Calculated properties

33R-SiC / PBEsol / volume 10.4 Å³/atom; vs observed: SiC (P3m1): volume 10.34 Å³/atom (diffraction)
monoclinic C2H2N6O4 (P2_1/c), at 1.5 GPa / DD-RSH-CAM / calculated band gap 7.07 eV
monoclinic GaAgMgTe3 (Cm) / M05-2X / calculated band gap 3.58 eV
trigonal GaAlCu3NiHf2 (P3m1), (0001)-plane biaxial strain: +0.75% / r2SCAN / strain normal to the (0001) plane -0.457 %
ilmenite-type MgGeO3 (R-3) / DD-r2SCANH / calculated smallest direct gap 7.650 eV; vs observed: MgGeO3 (Pbca): optical gap 5.68 eV (polycrystal, 295 K, diffuse reflectance)
tetragonal V2LuLaO8 (I-4m2), (100)-plane biaxial strain: -2.4% / optB88-vdW / calculated band gap 2.95 eV
orthorhombic GdCa3NP2 (Immm) / MACE-MPA-0 (machine-learned potential) / energy of formation -1.22 eV/atom
C16H10ZnN4O2 (P-1), at 1 GPa / vdW-DF3-opt2 / calculated band gap 2.34 eV